Pb2Si3Ge5 in I-4m2; DFT (PBEsol); formation energy: 0.19 eV/atom
monoclinic tungsten dioxide (WO₂) in No. 14; AM05; density of states within about 0.4 eV of the Fermi level: 0.244 states/eV per atom
cubic cesium hexachlorotitanate (Cs₂TiCl₆) in No. 225, (111) face, 17.6 Å thick film; DFT (PBEsol); ionization potential: 6.59 eV
HfNbC2 in P4/mmm; DFT-LDA; density of states within about 0.2 eV of the Fermi level: 0.306 states/eV per atom; mean Fermi velocity: 6.930 10⁵ m/s
hexagonal VTaN₂ in No. 187, neutral C interstitial defect (Cᵢ), 36-atom host supercell, chemical potentials taken from the elemental phases; DFT (PBEsol); formation energy: 5.46 eV
cubic cadmium fluoride(111) surface, 19.0 Å thick film; PBEsol+D3(BJ) (remark: doubtful: it includes the strain energy of another functional's geometry); surface energy: 0.65 J/m2
ReRu in P-3m1, (10-10) surface, 4.8 Å film; DFT (PBE); surface energy: 2.88 J/m2
monoclinic SnGe₃(001) surface in No. 12, hydrogen-terminated film, 21.5 Å thick; DFT (PBE) (remark: doubtful: it includes the strain energy of another functional's geometry); surface energy relative to the bulk and H2 molecules: 0.654 J/m²
monoclinic Hf₃GeSi₂N₈ in No. 6; MACE-MPA-0 (machine-learned potential); volume: 13.7 Å³/atom
Ga₂Ni₂S₄BrCl₃, sheet; DFT (r2SCAN) (remark: doubtful); spin polarisation near the Fermi level: 33.30 %
SrRu2As2 in I4/mmm, (100) surface, 6.3 Å film; DFT-LDA (remark: doubtful: it includes the strain energy of another functional's geometry); surface energy: 1.68 J/m2
rhombohedral WSrBa₂O₆ in No. 148, neutral W on the Ba site (W_Ba), 30-atom supercell; DFT (PBEsol); net spin moment of the cell: 2 μB; largest spin moment on one atom: 1.097 μB
TiSnS4 in P3m1, neutral S interstitial, 24-atom cell; PBE+D3(BJ); largest shift of a host atom: 1.091 Å
cubic In₂Pt(111) surface in No. 225, 7.3 Å thick film; DFT (PBEsol); mean distance to the nearest neighbour: 2.749 Å; distance between the film's outermost nuclei: 5.408 Å; shortest distance between two atoms: 2.747 Å
orthorhombic Nb₃TaC₄ in No. 25, Mo replacing Ta (Mo_Ta), on 1 of 4 sublattice sites; DFT (r2SCAN); density of states within about 0.4 eV of the Fermi level: 0.226 states/eV per atom
4H-tin disulfide, sheet, layer count 4; HSE06@PBE; theoretical band gap: 2.02 eV [experiment: bulk SnS2 (4-layer polytype, P63mc): band gap 2.22 eV (optical absorption)]
monoclinic MgCaO₄(001) surface in No. 14, 10.3 Å thick film; DFT (r2SCAN); electron affinity: 1.12 eV
trigonal Pb₂SSe(112̄0) surface in No. 156, 4.2 Å thick film; hybrid DFT (HSE06); theoretical band gap: 1.89 eV [experiment: bulk PbS0.5Se0.5 (alloy, Fm-3m): band gap 0.33 eV (300 K)]
triclinic ZnHg₂Cd₅Se₈ in No. 1, As replacing Se (As_Se) (site 8 of 8), on 1 of 16 sublattice sites; DFT (r2SCAN); theoretical widest gap near the Fermi level: 0.484 eV; theoretical gap between filled and empty levels: 0.000 eV
tetragonal Sn₂Cu₂La(100) surface in No. 129, 6.8 Å thick film; DFT-LDA (remark: doubtful); density of states within about 0.2 eV of the Fermi level: 0.535 states/eV per atom
hexagonal Ga₂TeSe in No. 186, neutral Cu interstitial defect (Cuᵢ), 72-atom host supercell, chemical potentials taken from the elemental phases; PET-OMat-S (machine-learned potential) (remark: doubtful: it includes the strain energy of another functional's geometry); formation energy: 0.82 eV
orthorhombic copper diselenide (CuSe₂) in No. 58, (110) face, 7.9 Å thick film; DFT (r2SCAN); work function: 5.32 eV
TiVSi4 in P21/m, Cr substituting for V, 1 in 4; DFT (PBEsol); density of states within about 0.4 eV of the Fermi level: 0.456 states/eV per atom
orthorhombic Al₁₂MoNb₂Ta in No. 47, Ge replacing Al (Ge_Al) (site 6 of 6), 8.33% Ge substitution; revTPSS; density of states within about 0.4 eV of the Fermi level: 0.398 states/eV per atom